Compound & Space group & Method & Volume [Å^3/atom] & observed \\
\hline
Mo$_{2}$N & I4$_{1}$/amd & HSE & 11.7 & volume 11.76 Å³/atom (diffraction) \\
α-KNO$_{3}$ & - & HSE06+D3 & 15.4 & volume 15.96 Å³/atom (298 K, diffraction) \\
FeBr$_{2}$ & P$\bar{3}$m1 & GGA-PBEsol & 24.3 & volume 25.63 Å³/atom (293 K, diffraction) \\
Ba$_{2}$BiInSe$_{5}$ & Cmc2$_{1}$ & HSE & 30.9 & volume 30.29 Å³/atom (293 K, diffraction) \\
CsCl-type YRh & - & r²SCAN & 19.9 & volume 19.77 Å³/atom (diffraction) \\
alpha-GaF$_{3}$ & - & BLYP & 13.0 & volume 11.77 Å³/atom (293 K, diffraction) \\
Li2SO4·H2O & P21 & vdW-DF3-opt2 & 10.2 & volume 10.33 Å³/atom (diffraction) \\
SmBiW$_{2}$O$_{9}$ & Pnma & r²SCAN & 14.2 & volume 14.09 Å³/atom (293 K, diffraction) \\
spinel ZnCr$_{2}$Se$_{4}$ & - & vdW-DF2 & 23.1 & - \\
zinc-blende AlP & F-43m & PBE0 & 20.5 & - \\
LuCd4O(BO3)3 & Cm & r²SCAN+rVV10 & 11.6 & volume 11.77 Å³/atom (293 K, diffraction) \\
monoclinic TaNi$_{3}$ & - & OFR2 & 11.9 & TaNi3 (Pmmn): volume 12.34 Å³/atom (diffraction) \\
L21 Ru$_{2}$MnGa & - & GGA-PBE & 13.4 & - \\
hexagonal FeGe & - & HSE06+D3 & 14.9 & FeGe (P213): volume 12.89 Å³/atom (diffraction) \\
B2 LuIr & Pm$\bar{3}$m & RPBE & 19.4 & volume 18.46 Å³/atom (diffraction) \\
Cs$_{2}$MgSn$_{3}$Se$_{8}$ & P2$_{1}$2$_{1}$2$_{1}$ & r²SCAN+D3 & 33.5 & volume 33.29 Å³/atom (293 K, diffraction) \\